ZnPbO$_{2}$ (space group P4mm), at 3 GPa by LDA (VWN) => calculated energy band gap 1.4 eV
PtCu (space group R-3m) by DFT-PBE => calculated energy band gap 0.0 eV
GeSiN$_{2}$O (space group Cm), -1.5% biaxial strain in the (001) plane by GW (G0W0 from PBE) => calculated energy band gap 5.9 eV
SnSSe (space group C2/m) by HSEsol => calculated energy band gap 1.3 eV; vs measured: SnSSe (alloy, P-3m1): band gap = 1.59 eV (nanostructure, diffuse reflectance)
ordered Ga$_{0.25}$Al$_{0.75}$P$_{0.5}$As$_{0.5}$ (space group Pm), +2.4% uniaxial strain along [001] by HSE06@PBE => calculated energy band gap 1.8 eV
ordered PbZr$_{0.5}$Ti$_{0.5}$O$_{3}$ (space group Pmm2), +0.5% biaxial strain in the (001) plane by DFT-PBEsol => calculated energy band gap 2.3 eV
Ta2Nb2WC5 (space group R-3m), +2% biaxial strain in the (0001) plane by DFT (LDA) => calculated energy band gap 0.0 eV
h-BN, started as P63/mmc by GFN1-xTB (tight binding) => calculated energy band gap 3.3 eV; vs measured: band gap = 6.4 eV (hexagonal, approximate)
TaWRh$_{6}$ (space group P4/mmm) by DFT (LDA) => calculated energy band gap 0.0 eV
HfZrTi2O8 (space group C2/m), +1% biaxial strain in the (100) plane by DFT-HSE06 => calculated energy band gap 3.6 eV
Ti$_{3}$S$_{2}$Se$_{4}$ (space group P3m1) by DFT-PBE => calculated energy band gap 0.0 eV
cubic BaZrO$_{3}$ (space group Pm-3m), +1.6% uniaxial strain along [111] by PBE0@PBE => calculated energy band gap 5.7 eV; vs measured: unstrained BaZrO3 (perovskite, Pm-3m): band gap = 5.0 eV (powder, optical spectroscopy)
ZrTiGe2 (space group Amm2) by SCAN => calculated energy band gap 0.0 eV
Sr2N (space group R-3m) by PW91 => calculated energy band gap 0.0 eV
CoNiAl$_{2}$ (space group P2$_{1}$), -3% uniaxial strain along [100] by DFT-PBEsol => calculated energy band gap 0.0 eV
Na$_{2}$Li$_{2}$OSe (space group R-3m), on the lattice of Na2Li2OTe by HSE06@PBE => calculated energy band gap 2.0 eV
Ga$_{2}$AlBAs$_{4}$ (space group Pm), +1.5% uniaxial strain along [100], other dimensions held by DFT-PBE => calculated energy band gap 0.5 eV
K$_{2}$PtBr$_{4}$ (space group P4/mmm) by DFT-PBE => calculated energy band gap 1.4 eV
ordered WSnS$_{3}$Te$_{0.5}$Se$_{0.5}$ (space group P3m1) by DFT-PBE => calculated energy band gap 0.0 eV
SnF$_{2}$Br$_{2}$ (space group Cmmm), +2.4% biaxial strain in the (010) plane by DFT (LDA) => calculated energy band gap 1.1 eV
VN (space group P6$_{3}$mc), +1% biaxial strain in the (0001) plane by optB88-vdW => calculated energy band gap 0.0 eV; vs measured: unstrained VN (NaCl type, Fm-3m): band gap = 0 eV (a metal, no gap)
GeSi$_{2}$ (space group P3m1), -3% uniaxial strain along [0001], other dimensions held by DFT-PBE => calculated energy band gap 0.3 eV
CaZn$_{2}$P$_{2}$ (space group P-3m1), -2% uniaxial strain along [0001] by WC => calculated energy band gap 0.6 eV
ordered PbSn$_{2}$Se$_{1.5}$Te$_{1.5}$ (space group P2/m), -1.2% biaxial strain in the (001) plane by DFT (LDA) => calculated energy band gap 0.0 eV